First-principles data

formula; space group; case; theory; remark; result; observed
S2As2O9; No. 14; at 0.5 GPa; rVV10; -; volume 13.6 Å³/atom; S2As2O9 (P21/c) at ambient pressure: volume 14.13 Å³/atom (diffraction)
W2ZrS5Te; P3m1; -; rVV10; -; "elastic constant C33 53.34 GPa; elastic constant C44 10.69 GPa; Poisson's ratio (Hill average) 0.279"; -
Ni4Cu5Al3; No. 156; -; PBEsol; -; volume 11.5 Å³/atom; -
Sn4TeS7; No. 156; +3% biaxial strain in the (0001) plane; HISS; -; calculated band gap 1.83 eV; -
Hf2S (dihafnium sulfide); No. 194; +0.75% shear strain between [0001] and [11-20]; PBEsol; -; "density of states within about 0.2 eV of the Fermi level 0.456 states/eV per atom; energy relative to the unstrained cell 0.351 meV/atom; shear stress 0.791 GPa"; -
CaSiS3; No. 221; -; HSE06; -; formation energy -0.78 eV/atom; -
NbMnPd6; No. 123; -; PBEsol; -; formation energy -0.37 eV/atom; -
SrCaZr3O8; No. 8; -; r²SCAN+rVV10; doubtful; hole mass (harmonic mean over directions) 2.086 m_e; -
HfTi5Ge4; No. 83; -; LDA; -; density of states within about 0.2 eV of the Fermi level 0.867 states/eV per atom; -
BaSbAsO6; P312; -; PBEsol; -; volume 14.7 Å³/atom; -
In3GaSe3S; No. 160; +1.2% shear strain between [11-20] and [0001]; HSE06+D3(BJ); -; calculated band gap 1.29 eV; -
NbSe2 (niobium diselenide); No. 194; -3% biaxial strain in the (0001) plane; r²SCAN+D3(BJ); -; calculated band gap 0.00 eV; unstrained NbSe2 (P-6m2): band gap 0 eV (a metal, no gap)
Hf2VIn; No. 123; +1% biaxial strain in the (001) plane; MACE-MPA-0 (machine-learned potential); -; volume 20.0 Å³/atom; -
Ca2CoNi3; No. 12; -; PET-OMat-S (machine-learned potential); -; "shear modulus (Hill average) 39.50 GPa; Young's modulus (Hill average) 103.3 GPa; highest zone-centre vibration of the computed cell 258.1 cm⁻¹; Poisson's ratio (Hill average) 0.308; longitudinal speed of sound in a polycrystal 5.011 km/s; transverse speed of sound in a polycrystal 2.641 km/s"; -
C11b HfPd2; -; -; r2SCAN; -; volume 16.8 Å³/atom; -
Ag2CuSiS2Se2; No. 5; -; r2SCAN; -; mean distance from the Cu site to its 4 nearest neighbours 2.359 Å; -
Mg2Cd3Se4Te; No. 44; -; PBEsol; -; formation energy -0.75 eV/atom; -
AsNO; I212121; on the lattice of PNO; r2SCAN; -; mean electron effective mass 0.41 m_e; -
NbW2Co4; No. 107; -; MS-PBEl; -; net magnetic moment 0.88 μB/atom; -
Hf3Zr3VBi2; No. 189; -; PET-OMat-S (machine-learned potential); -; volume 22.7 Å³/atom; -
W3TaB4; No. 38; -; r2SCAN; -; density of states within about 0.2 eV of the Fermi level 0.318 states/eV per atom; -
beta-TiCu3; -; -; LDA; -; "reflectance at 589 nm 52.16 %; refractive index at 589 nm 2.990; extinction coefficient at 589 nm 3.014; refractive index at 193 nm 1.511; extinction coefficient at 193 nm 1.857"; -
wurtzite zinc telluride; No. 186; -2% uniaxial strain along [11-20]; GLLB-SC; -; hole mass (harmonic mean over directions) 0.264 m_e; unstrained ZnTe (phase not stated): hole mass 0.6 m_e (weighted average)
C4F6; No. 166; at 6 GPa; HSE06+D3; doubtful; hole mass (harmonic mean over directions) 4.461 m_e; -